Simulation summary

compound  symmetry  case  theory  remark  result  experiment
orthorhombic VMoGe4  Cmmm, #65  -  DFT (PBEsol)  -  electronic DOS in a window of about ±0.2 eV centered on the Fermi energy 0.408 states/eV per atom; G_Hill 127.8 GPa; Young's modulus (Voigt–Reuss–Hill average) 304.4 GPa; Drude plasma energy ħω_p averaged over directions 3.563 eV; product of resistivity and electron mean free path, averaged over directions 16.57 10⁻¹⁶ Ω m²; νH 0.191  -
tetragonal ZnCu4S4Te  I-4, #82  -  r2SCAN meta-GGA  -  density 5.012 g/cc; mean NN distance 2.279 angstrom; lattice parameter a 8.422 angstrom; cell length c 5.375 angstrom; mean bond length between the Cu site and its 4 nearest neighbours 2.316 angstrom  -
tetragonal Cd4SbAsI2  I-4, #82  -  HSE06 hybrid DFT  -  formation energy -0.4 eV/atom  -
tetragonal barium peroxide  -  (110)-plane biaxial strain: -3%  DFT (PBEsol)  -  elastic strain energy 18.27 meV atom⁻¹; half-trace of the in-plane stress tensor (compression negative) -6.295 GPa  -
rhombohedral RbReCl6  R-3, #148  -  r2SCAN+D3(BJ)-ATM  -  atomic volume 26 Å3/atom  -
monoclinic Ba2Ca2SiGeO8  Pm, #6  -  GAM  -  formation energy -2.5 eV/atom  -
KCN  Pmmn  -  DFT-LDA  -  atomic volume 20 Å3/atom  -
tetragonal ZrCu5P  P4/mmm, #123  -  HSE06 hybrid DFT  -  formation energy 0.1 eV/atom  -
hexagonal MoRu  P-6m2, #187  -  optPBE-vdW  -  basal-plane ρλ 5.503 10⁻¹⁶ Ω m²; ρλ along the c-axis 7.434 10⁻¹⁶ Ω m²  -
rhombohedral MnPtF6  R-3, #148  -  DFT (PBEsol)  -  computed band gap 0.7 eV  -
rhombohedral CaMgSe2  R-3m, #166  -  HSE06 hybrid DFT  -  electron effective mass m* 0.40 m_0  -
BiTe2  C2/m  -  PBEsol+D3  -  computed band gap 0.0 eV  -
cubic Co2FeAl  Fm-3m, #225  uniaxial strain ε = +0.75% along [111]  r2SCAN meta-GGA  -  atomic volume 11 Å3/atom  -
trigonal B2Al4P5As  P3m1, #156  (0001)-plane biaxial strain: +1.5%  DFT (PBEsol)  -  computed band gap 0.6 eV  -
Zr2TaSiC4  P3m1  +1.5% biaxial strain in the (11-20) plane  r2SCAN meta-GGA  without LO-TO splitting  highest phonon wavenumber at q = 0 (without LO–TO splitting) 726 cm⁻¹  -
tetragonal zirconia  P42/nmc, #137  under 15 GPa pressure  SCAN+rVV10  -  computed lowest direct bandgap 4.736 eV  ZrO2 (tetragonal, P42/nmc): smallest direct gap 5.87 eV (film, nanostructure, 5 nm layers in Al2O3 nanolaminate, Al2O3 absorption subtracted, optical transmission and reflection)
HgF2  Pnma  +1% uniaxial strain along [100]  DFT (PBEsol)  without LO-TO splitting  highest phonon wavenumber at q = 0 (without LO–TO splitting) 369 cm⁻¹  -
trigonal La3ScS6  P3m1, #156  -  r2SCAN meta-GGA  -  computed lowest direct bandgap 2.194 eV  -
Ta2NbV3Mn6  Cmmm  -  DFT (PBEsol)  without LO-TO splitting  highest phonon wavenumber at q = 0 (without LO–TO splitting) 348 cm⁻¹  -
Ti2TaAlC2  P63mc  -  r2SCAN meta-GGA  -  lattice parameter a 3.084 angstrom; cell length c 18.64 angstrom; density 7.085 g/cc; mean NN distance 2.248 angstrom  -
CN  Pnnm  -4.5% biaxial strain in the (010) plane  HISS  -  computed lowest direct bandgap 7.622 eV; elastic strain energy 92.56 meV atom⁻¹; half-trace of the in-plane stress tensor (compression negative) -58.26 GPa  -
monoclinic aluminum niobate  -  -  r2SCAN meta-GGA  -  density 4.329 g/cc; mean NN distance 1.859 angstrom; lattice parameter a 12.13 angstrom; unit-cell edge length b 3.767 angstrom; cell length c 6.482 angstrom; conventional unit-cell parameter β 107.8 deg  a = 12.156, b = 3.735, c = 6.489 Å (X-ray powder diffraction, on the paper's own axes)
trigonal Cd3HgS2Te2  P3m1, #156  -  Stillinger-Weber (force field)  -  atomic volume 29 Å3/atom  -
tetragonal KRb3Ag4Se4  I4mm, #107  -  PET-MAD-S 1.6 (machine-learned potential)  -  formation energy -0.8 eV/atom  -
rhombohedral Li2YO6I  R-3, #148  under 8 GPa pressure  r2SCAN meta-GGA  -  static dielectric constant 12  -
rhombohedral KNaSn2Br6  R3, #146  -  r2SCAN meta-GGA  -  density 3.506 g/cc; mean NN distance 2.843 angstrom; lattice parameter a 7.923 angstrom; cell length c 20.36 angstrom; average bond length from Sn to its 6 closest atoms 3.058 angstrom  -
trigonal HfSnSSe3  P3m1, #156  -  rev-vdW-DF2  -  atomic volume 25 Å3/atom  -
trigonal KCdSbCl6  P312, #149  (0001)-plane biaxial strain: -2%  optPBE-vdW  -  lowest q = 0 optical phonon frequency ν_opt (minus sign if imaginary) 26.01 cm⁻¹  -
tetragonal ordered In0.75Ga0.25Sb  I-42m, #121  -  r2SCAN meta-GGA  without LO-TO splitting  highest phonon wavenumber at q = 0 (without LO–TO splitting) 203 cm⁻¹  -
hexagonal Hf2OS  P63/mmc, #194  -  HSE06 hybrid DFT  doubtful: it includes the strain energy of another functional's geometry  formation energy -1.7 eV/atom  -
rhombohedral MgSnGe2O6  R3, #146  -  rVV10  -  electron effective mass m* 0.30 m_0  -
YLuTa2O8  C2  -  r2SCAN+D3(BJ)  -  formation energy -3.6 eV/atom  -